Calculated properties

| compound | space group | case | functional | volume [Å³ per atom] | experiment |
|---|---|---|---|---|---|
| monoclinic Ba2V3O9 | P21, no. 4 | biaxial ε_∥ = +0.5%, (001) plane | DFT-HSE06 | 15 | unstrained Ba2V3O9 (P21): volume = 14.70 Å³/atom (diffraction) |
| GaN | - | biaxial ε_∥ = +3%, (11-20) plane | PET-MAD-S 1.6 (machine-learned potential) | 12 | unstrained GaN (P63mc): volume = 11.52 Å³/atom (diffraction) |
| rhombohedral Sn2Ge2STe3 | R3m, no. 160 | biaxial ε_∥ = +3%, (0001) plane | DFT-PBEsol | 27 | - |
| rhombohedral La4Mg3Ga | R-3m, no. 166 | under uniaxial strain of +3% in the [1-100] direction | MACE-MPA-0 (machine-learned potential) | 30 | - |